r²SCAN run on half-Heusler CePtBi finished: mean density of states in a window of roughly ±0.4 eV centred on E_F = 0.442 states/eV per atom, spin polarisation near the Fermi level = 88.40 %, maximum atom-resolved spin moment = 0.935 μB
LDA run on rhombohedral Zn3Al(11-20) slab (R-3m), 7.0 Å thin film finished: mean density of states in a window of roughly ±0.2 eV centred on E_F = 0.398 states/eV per atom
LDA run on cubic Y3AlO (Pm-3m), Ta_Y defect, substituted fraction x = 1/24 finished: mean density of states in a window of roughly ±0.4 eV centred on E_F = 0.570 states/eV per atom
HISS run on orthorhombic HfTi2GeO8(001) slab (Immm), 9.8 Å thin film finished: calculated VBM–CBM gap = 3.9 eV
r²SCAN run on orthorhombic ordered TiTa0.5Nb1.5Mo5 (Pmmm) finished: E_form = -0.1 eV atom⁻¹
r²SCAN run on rhombohedral Mg2AlBiO6 (R3), In_Al defect, substituted fraction x = 1/4 finished: a-axis lattice constant = 5.206 Å, cell parameter along the c axis = 13.93 Å, average distance from the impurity site to the 6 nearest atoms = 2.134 Å, ΔV/V (per-atom volumes) = 2.910 %
HSE12 run on rhombohedral LaCo (R-3m), Ni_Co defect, substituted fraction x = 1/14 (remark: doubtful: the cells may differ in a second way, such as a distortion that only some of them made, so their differences needn't come from the stated change) finished: mean density of states in a window of roughly ±0.4 eV centred on E_F = 0.627 states/eV per atom
HISS+SOC run on cubic Ba2CaSeO6(110) slab (Fm-3m), 11.5 Å thin film (remark: doubtful: it includes the strain energy of another functional's geometry) finished: surface energy σ = 1.3 J m⁻²
HISS run on cubic CmAs(001) slab (Fm-3m), 8.7 Å thin film finished: WF = 3.9 eV
PBEsol run on cubic SmH2 (Fm-3m) finished: a-axis lattice constant = 5.452 Å, D_calc = 6.247 g cm⁻³, mean distance to the closest neighbouring atom = 2.361 Å, shortest interatomic contact = 2.361 Å [expt.: a = 5.363 Å, density = 6.52 g/cm³]
optB86b-vdW run on trigonal NbMoSeTe3 (P3m1), neutral F_i defect, 24 atoms per supercell, pure elements as reference (remark: doubtful: it includes the strain energy of another functional's geometry) finished: defect formation enthalpy ΔH_f = -2.3 eV
HSE06 run on orthorhombic Au2Cu(100) slab (Pnma), 8.3 Å thin film (remark: doubtful) finished: WF = 4.7 eV